DFT results

Task: estimate the PBE+D3(BJ) result for ordered WSe<sub>1.75</sub>Te<sub>0.25</sub> (Cm, monoclinic) (ε<sub>biax</sub> = +2.4% in the (100) plane, all other strains zero).
Answer: CBM effective mass 0.46 m_0

Task: estimate the DFT (PBE) result for ordered PbSe<sub>0.5</sub>Te<sub>0.5</sub> (P4/mmm, tetragonal) (uniaxial strain ∥ [110]: -0.75%) (remark: without LO-TO splitting).
Answer: top zone-centre optical mode 78 cm^-1

Task: estimate the PBE+D3 result for antifluorite Li2Te (Fm-3m).
Answer: lowest ω<sub>opt</sub>(Γ) (< 0 if imaginary) 270.4 cm^-1

Task: estimate the DFT (PBEsol) result for ordered Ga<sub>0.75</sub>Al<sub>0.25</sub>As (Cm, monoclinic) (biaxially strained by +1% in the (001) plane).
Answer: first-shell Ga bond distance (max.) 2.468 Å and relative change in the (001) interplanar spacing -0.743 %

Q: What does DFT (PBEsol) give for ScCu<sub>3</sub>Al<sub>2</sub>O<sub>6</sub> (scandium copper aluminum oxide) (C2/m, monoclinic)?
A: The bulk modulus B<sub>0</sub> is 168 GPa.

Task: estimate the MACE-MPA-0 (machine-learned potential) result for Ge<sub>5</sub>Si<sub>6</sub> (C2/c, monoclinic) (6 GPa).
Answer: atomic volume 17.3 Å3/atom

Task: estimate the HSE06@PBE result for La3YO6 (Pm) (-1.5% biaxial strain in the (001) plane).
Answer: calculated smallest direct gap 5.681 eV

Q: What does optB88-vdW give for a sheet of CoBr2 (+0.8% uniaxial strain along a shortest lattice vector)?
A: The magnetic moment is 0.98 μB/atom.

Task: estimate the DFT (PBE) result for Nb (4 GPa).
Answer: D(E) averaged from about 0.2 eV below to about 0.2 eV above E<sub>F</sub> 1.433 states/eV per atom and ⟨v<sub>F</sub>⟩ 5.890 10⁵ m/s

Measurements on MoO2 (P42/mnm) find a volume of 11.02 Å³/atom (diffraction).
Task: estimate the PET-OMat-S (machine-learned potential) result for rutile MoO2 (P42/mnm).
Answer: atomic volume 12.0 Å3/atom

Task: estimate the DFT (PBEsol) result for ordered NiGe<sub>0.5</sub>Si<sub>0.5</sub> (Pmm2, orthorhombic) (ε<sub>biax</sub> = +2% in the (001) plane, all other strains zero).
Answer: ⟨d<sub>NN</sub>⟩ 2.345 Å, shortest Ni nearest-neighbour distance 2.317 Å and first-shell Ni bond distance (max.) 2.741 Å

Task: estimate the GW (G₀W₀@PBE) result for AuGaBr4 (C2/m).
Answer: calculated smallest direct gap 3.115 eV